Calculated properties

WReTe4, sheet by DFT (PBEsol) → WF 4.39 eV
InGa3Te4 (P3m1) by PBE+D3(BJ) → V/N 31.1 Å3/atom
GeNi (P213) by DFT-LDA → density of states N(E) averaged over approximately EF ± 0.2 eV 0.365 states/eV per atom, E − E(Pnma) 173.2 meV/atom
IrNb (P4/mmm) by DFT (PBE) → density of states N(E) averaged over approximately EF ± 0.2 eV 0.834 states/eV per atom, average Fermi velocity 6.057 10⁵ m/s, unscreened plasma energy averaged over polarisation directions 7.661 eV, in-plane Drude plasma frequency 7.710 eV, c-axis Drude plasma frequency 7.561 eV, direction-averaged ρλ 5.942 10⁻¹⁶ Ω m²
AlGaNP (Pmm2) by DFT (PBEsol) → V/N 15.1 Å3/atom
Co2MnNi2Pt2Ru (P4/mmm), biaxial ε∥ = -3.6%, (001) plane by DFT (PBEsol) → density of states N(E) averaged over approximately EF ± 0.4 eV 1.158 states/eV per atom, spin polarisation near the Fermi level -4.53 %, maximum local spin moment 3.370 μ_B
Al2CoPt (P4/mmm) by DFT (PBEsol) → magnetization M 0.18 μB per atom
ordered Zr0.75Hf0.25O2 (Amm2), biaxial ε∥ = -1.5%, (001) plane by DFT (PBEsol) → maximum first-shell O–neighbour separation r_max 2.064 Å, strain perpendicular to the (001) plane 0.688 %
cubic NTa by DFT-LDA → stiffness matrix element C44 69.82 GPa, Poisson's ratio (Hill) 0.335, longitudinal acoustic velocity (polycrystalline average) 5.977 km s⁻¹, isotropic aggregate VS 2.980 km s⁻¹, Debye temperature from elastic constants 458.4 K
Ge2NiPt3Si2 (Pm), biaxial ε∥ = -2.4%, (001) plane by PET-OMat-S (machine-learned potential) → V/N 15.0 Å3/atom
C3Hf2Si3Sn2 (R3m) by DFT-LDA → ΔEf 0.25 eV atom⁻¹
B2 TiZn (Pm-3m) by DFT (PBEsol) → V/N 14.9 Å3/atom
HfTi3O8 (Cmmm), +1% biaxial strain in the (001) plane by DFT (PBEsol) → V/N 11.0 Å3/atom
PbSnSTe (P4/mmm), at 1.5 GPa by DFT (PBE) → V/N 29.7 Å3/atom
rutile NbO2 (P42/mnm) by DFT (PBE) → V/N 12.0 Å3/atom [lab value: NbO2 (I41/a): volume = 11.71 Å³/atom (diffraction)]
Ge3Si2Sn (Imm2) by hybrid DFT (HSE06) → calculated smallest valence-to-conduction band gap at the same k-point 1.141 eV